Computed values

Crystal, Symmetry, Case, Functional, Remark, γ_surf [J/m2], measured
rhombohedral Na₃YCl₆ (112̄0), #148, slab thickness = 10.5 Å, GGA-PBEsol, -, 0.29, -
beta-Sn₃N₄ (0001), -, slab thickness = 3.4 Å, GGA-PBEsol, -, 0.90, -
body-centered cubic Mo (1 1 0), -, slab thickness = 8.9 Å, revPBE, doubtful: it includes the strain energy of another functional's geometry, 2.73, Mo (Im-3m): mean surface energy 3 J/m²
rhombohedral GeSiCSn (112̄0), #160, slab thickness = 7.5 Å, BLYP, doubtful: it includes the strain energy of another functional's geometry, 0.88, -
orthorhombic ordered Mg₀.₅Zn₀.₅O (1 0 0), #31, slab thickness = 9.9 Å, GGA-PBE, -, 1.10, -
orthorhombic TiW (0 1 0), #65, slab thickness = 11.4 Å, optB88-vdW, doubtful: it includes the strain energy of another functional's geometry, 2.56, -
hexagonal WP (112̄0), #187, slab thickness = 8.0 Å, revPBE, doubtful: it includes the strain energy of another functional's geometry, 2.29, -
orthorhombic TiMo (1 0 0), #65, slab thickness = 9.5 Å, optB86b-vdW, doubtful: it includes the strain energy of another functional's geometry, 2.78, -